Computed values

At the vdW-DF-cx level, half-Heusler BiPdEr shows a formation energy of -0.94 eV per atom.

At the rVV10 level, AlB2-type holmium diboride shows a formation energy of -0.54 eV per atom.

At the LDA level, CdYb2S4 thiospinel shows a formation energy of -1.42 eV per atom.

At the OFR2 level, skutterudite cobalt triphosphide shows a formation energy of -0.56 eV per atom. Experimentally, it has a formation enthalpy of -204.6 kJ/mol (298 K).

According to r²SCANh, orthorhombic holmium orthoferrite has a formation energy of -2.94 eV per atom. In the lab, HoFeO3 (Pnma) shows a formation enthalpy of -1389 kJ/mol (compiled experimental thermochemistry).

According to HSEsol, In4P6S18 [P2_1/c] has a formation energy of -0.46 eV per atom.

According to GGA-PBE, monoclinic lithium carbonate has a formation energy of -1.91 eV per atom. Measurements on it find a formation enthalpy of -1215.9 kJ/mol (298 K).

At the rev-vdW-DF2 level, HgCr2Se4 [Fd-3m] shows a formation energy of -0.41 eV per atom.